Crystal; Space group; Case; Theory; Remark; net magnetic moment μ [μB per atom]; measured
Cs2HfTiBr6; P-3m1; -; RPBE; -; 0.20; -
TiHfN₂; P6̄m2, #187; -3% biaxial strain in (101̄0), no Poisson relaxation; DFT-PBE; -; 0.12; -
ZrNiF₆; Fm3̄m, #225; -; DFT-PBEsol; -; 0.25; -
Ni₃PtCo₃W; P4̄m2, #115; -; TPSS; -; 0.42; -
MgMnO2; R-3m; -; WC; not the ground state; 1.25; -
CrNa₃Rb₂O₄; Ibam, #72; -; DFT-r2SCAN; -; 0.30; -
MnGeS₂; C2/m, #12; in the unit cell of MnSnS₂; DFT (LDA); -; 0.00; -
Mn₂GeB; Pmn2₁, #31; -; DFT (LDA); -; 0.67; -
FeNi; P4/nmm, #129; initial structure: P4/nmm; DFT (LDA); -; 1.48; Fe0.5Ni0.5 (alloy, Fm-3m): saturation moment per atom 1.65 μB (magnetisation)
Mn₂ReCSn; P4/mmm, #123; -0.5% (001) biaxial strain; DFT-PBE; -; 0.52; -
alpha-MnTe; P63/mmc; +2.4% biaxial strain in the (0001) plane, other dimensions held; DFT (LDA); -; 0.00; -
theta-Fe₃C; -; -; DFT-PBE; -; 1.41; saturation moment per atom 1.2 μB (cementite, 291 K, average per Fe atom at 18 C)
PdPtCo₂; P4mm, #99; -3.6% (110) biaxial strain; r²SCAN+rVV10; -; 1.22; -
NdOI; P4/nmm, #129; at 2 GPa; DFT-r2SCAN; -; 1.00; -
RuV3O9; C2/c; -; DFT-r2SCAN; -; 0.08; -
CoMgGe₂O₆; C2/c, #15; -; PBE+U; -; 0.30; -